Calculated properties

According to r2SCAN meta-GGA, barium magnesium carbonate (R3m) has a net moment of 0.00 μB per atom. At the r2SCAN+rVV10 level, LiTiF4 (I41md) shows a net moment of 0.17 μB per atom. At the r2SCAN meta-GGA level, LuPd2Pb (Pnma) shows a net moment of 0.00 μB per atom. According to r2SCAN meta-GGA, CaBeAs2 (P21/m) has a net moment of 0.00 μB per atom. According to r2SCAN+rVV10, NiAl2O4 (Imma) has a net moment of 0.00 μB per atom. According to r2SCAN meta-GGA, SrLu2O(BO3)2 (Amm2) has a net moment of 0.00 μB per atom. At the r2SCAN meta-GGA level, FeRuRhGe (F-43m) shows a net moment of 1.16 μB per atom. According to r2SCAN meta-GGA, Ag2FeCrO4 (P2/m) has a net moment of 0.25 μB per atom. According to r2SCAN0, lithium beryllium phosphate (I-4) has a net moment of 0.00 μB per atom. According to r2SCAN meta-GGA, Li7CuFe2O10 (C2) has a net moment of 0.00 μB per atom. According to r2SCAN meta-GGA, SrSn2As2 (R-3m) has a net moment of 0.00 μB per atom. At the DFT (PBE) level, KNaMgTe2 (Ima2) shows a net moment of 0.00 μB per atom. At the r2SCAN meta-GGA level, Tc3Ir (P63/mmc) shows a net moment of 0.00 μB per atom. At the r2SCAN meta-GGA level, LuMn6GaSi5 (P4mm) shows a net moment of 0.34 μB per atom. At the r2SCAN+D4 level, bismuth trichloride (P21/c) shows a net moment of 0.00 μB per atom. According to r2SCAN+rVV10, Ba2AuN (P63/mmc) has a net moment of 0.00 μB per atom. At the r2SCAN meta-GGA level, NbBeB (P63/mmc) shows a net moment of 0.00 μB per atom. At the optB86b-vdW level, BaBi2Sb (P3121) shows a net moment of 0.00 μB per atom. At the r2SCAN meta-GGA level, LaTh2O4N (Imm2) shows a net moment of 0.00 μB per atom. At the r2SCAN+U level, Li5V4O9 (Cm) shows a net moment of 0.06 μB per atom. As measured, CeCuSn (P63mc) has a saturation moment per atom of 0.3333 μB (in a saturating field, 5 K, VSM magnetisation at 80 kOe). According to r2SCAN meta-GGA, CeCuSn (P63mc) has a net moment of 0.00 μB per atom. At the r2SCAN meta-GGA level, CeCdF6 (P21/m) shows a net moment of 0.00 μB per atom. At the r2SCAN meta-GGA level, LiSr2RhH4 (I4/mmm) shows a net moment of 0.00 μB per atom. At the r2SCAN+rVV10 level, Cs2HgGeTe4 (I-42m) shows a net moment of 0.00 μB per atom.